Simulation summary

Task: estimate the PET-OMat-S (machine-learned potential) result for ScCo2BSi [I4mm] (remark: without LO-TO splitting).
Answer: highest phonon wavenumber at q = 0 (without LO–TO splitting) 532 1/cm

Task: estimate the DFT (PBEsol) result for a neutral Zn vacancy in K2ZnF4 [I4/mmm] (35-atom cell).
Answer: total magnetic moment per cell 2 μ_B and largest single-site spin moment (m_max) 0.144 μ_B

Q: What does DFT (LDA) give for a two-dimensional structure of tetragonal In2PbF4 [I4/mmm, tetragonal] (4-layer stack)?
A: The calculated E_g (direct) is 1.524 eV.

Q: What does r2SCAN+D3(BJ) give for the tetragonal YRh2Zn2 (100) surface [P4/mbm, tetragonal] (18.0 Å thick)?
A: The specific surface energy is 2.24 J/m².

Q: What does hybrid DFT (HSE06) give for tetragonal LaIrPdAs2 [P4/nmm, tetragonal]?
A: The N(E) within ~0.4 eV of E_F is 0.327 states/eV per atom.

Task: estimate the r2SCAN+SOC result for the (110) surface of MoRuAl [I4mm] (6.2 Å film).
Answer: N(E) within ~0.2 eV of E_F 0.610 states/eV per atom

Q: What does DFT (r2SCAN) give for a neutral Ru-on-Zr antisite in tetragonal Zr2RuGa8 [P4/mmm, tetragonal] (44-atom supercell)?
A: The N(E) within ~0.4 eV of E_F is 0.380 states/eV per atom.

Q: What does optB88-vdW give for trigonal antimony telluride [P-3m1, trigonal]?
A: The formation energy from the elements is -0.11 eV/atom.
Measurements on Sb2Te3 (R-3m) find a formation enthalpy of -59.05 kJ/mol (powder, 298 K, EMF with glycerol electrolyte).

Task: estimate the PBE0 result for HfWO5 [C2/m].
Answer: calculated largest energy gap near the Fermi level 4.043 eV and calculated highest occupied to lowest unoccupied eigenvalue gap 4.043 eV

Task: estimate the DFT (LDA) result for the monoclinic CaMg5Se6 (010) surface [C2/m, monoclinic] (17.6 Å thick).
Answer: EA 4.21 eV

Q: What does hybrid DFT (HSE06) give for a Se-for-O substitution (site 2 of 3) in orthorhombic Ba2Sc2O5 [Pbam, orthorhombic] (site fraction 1/20)?
A: The substitution energy is 3.96 eV.

Q: What does DFT (PBEsol) give for Mn substituting for Ir (10-fold site) in ZrIrSn [P-62c] (1 in 12)?
A: The N(E) within ~0.4 eV of E_F is 0.435 states/eV per atom.